| Crystal | Space group | System | Method | Remark | Result | experiment |
|---|---|---|---|---|---|---|
| InGaSSe | - | Ge substitutional on Ga (GeGa) in a sheet, 1 in every 9 substituted | HSE06 hybrid DFT | doubtful: the k-mesh, or the interpolation on it, may be too coarse | electron affinity 4.83 eV | - |
| NiO | Fm-3m | - | RPBE | not the ground state | density of states within about 0.2 eV of the Fermi level 0.403 states/eV per atom; mean Fermi velocity 2.586 10⁵ m/s; spin polarisation near the Fermi level 15.69 %; largest spin moment on one atom 1.543 μB | ordered moment = 1.94 μB (for Ni, at 2 K, by neutron diffraction, on a powder) |
| TaTi3Si4 | Pmmm | Sb substituting for Si (site 1 of 2), 1 in 16 | RPBE | doubtful: it includes the strain energy of another functional's geometry | substitution energy 1.16 eV | - |
| orthorhombic tridymite (SiO2) | C2221 | (110)-oriented surface, 13.1 Å thin film | GGA-PBEsol | - | ionization potential 6.97 eV | SiO2 (amorphous): ionisation energy = 9.4 eV |